DFT results

## PbMgSe2 (Pmmn)
r²SCAN+rVV10 results
frequency of the lowest-lying optical mode: -66 cm^-1
maximum zone-center phonon frequency with LO-TO splitting: 289 cm^-1

## Al1 Li4 Sc1 (P4/nmm)
r²SCAN results
theoretical density: 1.54 g/cm³
cohesive energy per atom: 2.39 eV atom⁻¹
DOS(E_F): 0.301 per eV per atom

## B1 O4 Rb1 Ti1 (P3)
r²SCAN results
theoretical density: 3.50 g/cm³
energy above the convex hull of competing phases: 64 meV per atom
cohesive energy per atom: 6.07 eV atom⁻¹

## Cs2 O3 Zr1 (Cmcm)
HSE06 results
calculated E_gap: 5.42 eV

## Ac1 Ca1 Sb1 (I4/mmm)
PBEsol results
net spin moment: 0.00 μB/atom

## H-phase Ti₂CS
r²SCAN+rVV10 results
net spin moment: 0.00 μB/atom

## Ag1 H2 Rh1 (R-3m)
r²SCAN results
r2SCAN electron-phonon resistivity at 300 K in the lowest-resistivity direction: 7.62 μΩ·cm
resistivity ratio of the least conductive to the most conductive direction at the r2SCAN level: 1.03
r2SCAN electron-phonon resistivity at 77 K in the Ziman approximation: 0.97 μΩ·cm
temperature coefficient of resistivity (TCR) due to electron-phonon scattering at 300 K: 0.52 % per K
Drude mean free time of electrons at 300 K from the r2SCAN functional: 19.7 fs
plasma energy ħω_p (r2SCAN): 5.69 eV

## Cl3 I1 Zr1 (Pc)
HSE06 with spin-orbit coupling results
HSE06 spin splitting at the conduction band minimum: 1 meV
HSE06+SOC band gap: 3.04 eV
VB-edge spin splitting Δ_v from HSE06: 222 meV
linear spin-splitting coefficient at the conduction band minimum (HSE06): 0.04 eV Å
difference between the minimum direct gap and the fundamental gap (HSE06+SOC): 0.06 eV
valley splitting at the valence band maximum (HSE06): 222 meV

## TlNbCl6 (C2/c)
r²SCAN+rVV10 results
total (electronic + ionic) dielectric constant: 19.5

## In2 O4 Pb1 Zr2 (P-3m1), wavelength: 633, thickness: 10
PBEsol, for the best-conducting or the mean polarisation results
lowest plasmon energy (best-conducting or mean polarization): 4.25 eV

## Cd1 I2 O6 (P3)
r²SCAN results
bulk elastic modulus: 28 GPa

## Hg1 O2 Pb1 (R-3m)
r²SCAN results
net spin moment: 0.00 μB/atom

## Be1 Ca1 Cu1 Si2 (I-4m2)
r²SCAN+rVV10 results
net spin moment: 0.00 μB/atom

## B3 Cd1 Ir4 (Pmmm)
r²SCAN results
formation energy per atom: -0.26 eV atom⁻¹

## In2 Sb1 Te1 (P4/mmm)
r²SCAN results
formation energy per atom: -0.25 eV atom⁻¹

## ZrF3 (P4/n)
r²SCAN results
atomic volume: 12.3 Å^3/atom

## CaCl2-type CaBr₂
r²SCAN+rVV10 results
theoretical density: 3.45 g/cm³
energy above the convex hull of competing phases: 6 meV per atom
cohesive energy per atom: 4.02 eV atom⁻¹
experiment: density = 3.35 g/cm³ (298 K), cohesive energy = 259.9 kcal/mol

## B1 Be2 Li1 S4 (Pc)
r²SCAN results
net spin moment: 0.00 μB/atom

## As1 Hg1 S3 (P-1), gap: HSE06, wavelength: 589, thickness: 500
r²SCAN with independent particles and HSE06's gap, at long wavelengths results
long-wavelength refractive index (IPA): 2.80
Δn(ω→0) in the IPA: 0.144

## ordered Cd₀.₅Zn₀.₅ (R-3m)
PBEsol results
formation energy per atom: 0.09 eV atom⁻¹

## B4 Hf1 Mn1 (Cmmm)
PBE results
atomic volume: 8.8 Å^3/atom

## Cl2 N1 P1 (Pnma)
r²SCAN+D4 results
formation energy per atom: -0.76 eV atom⁻¹
experiment: (NPCl2)4 (P42/n): formation enthalpy = -259.2 kcal/mol, or -0.7025 eV/atom (combustion calorimetry)

## B2 Pr1 Re2 (Fddd)
r²SCAN results
theoretical density: 11.41 g/cm³
energy above the convex hull of competing phases: 128 meV per atom
DOS(E_F): 0.55 per eV per atom

## In2 Ni1 Pt1 Sn2 (P-4m2)
r²SCAN results
atomic volume: 20.9 Å^3/atom

## Br1 N1 O1 Sm2 (P3m1), temperature: 300
Boltzmann equation in r²SCAN results
κ_l,avg (300 K, phonon BTE, r2SCAN): 8.43 W/m·K
lowest directional κ_L at 300 K (r2SCAN): 2.60 W/m·K
lattice thermal conductivity anisotropy κ_max/κ_min at 300 K (r2SCAN): 4.4
mean relative phonon linewidth at 300 K (r2SCAN): 1.1 %
relative coherence contribution to the lattice thermal conductivity at 300 K (BTE, r2SCAN): 1 %

## Hf1 S1 Se1 (R3m)
r²SCAN results
electron band mass: 0.41 mₑ

## Ge1 N4 Si2 (P2₁/m)
r²SCAN results
electron band mass: 0.44 mₑ

## Ba2 Mg2 N4 Sn1 (Ibam), temperature: 300, bands: hse06, carriers: electrons, doping: 19
strained cells' levels (r²SCAN, without spin-orbit coupling) results
deformation potential constant E_1 for electrons: 1.4 eV

## Fe2MnSi (P4/mmm)
r²SCAN results
atomic volume: 11.6 Å^3/atom
experiment: Fe2MnSi (Fm-3m): volume = 10.92 Å³/atom (diffraction)

## H3 Na1 O5 S1 (Cc)
a learned potential, on a structure that the potential relaxed and DFT didn't results
MLIP-relaxed volume (no DFT relaxation): 10.51 Å^3/atom
energy of formation ΔE_f from a machine-learned interatomic potential at the geometry optimized with that potential rather than DFT: -1.545 eV atom⁻¹
machine-learned force field energy above the hull of competing phases (MLFF-optimised geometry, not optimised by DFT): -5 meV per atom
experiment: volume = 10.83 Å³/atom (diffraction), formation enthalpy = -1421.7 kJ/mol (298.15 K)

## Bi1 Br1 O2 Sr1 (Cmcm)
HSE06 results
remark: without LO-TO splitting
top zone-centre optical mode: 570 cm^-1

## Bi1 Cd1 Cl1 O2 (P2₁/m)
r²SCAN+D4 results
theoretical density: 6.91 g/cm³
energy above the convex hull of competing phases: -17 meV per atom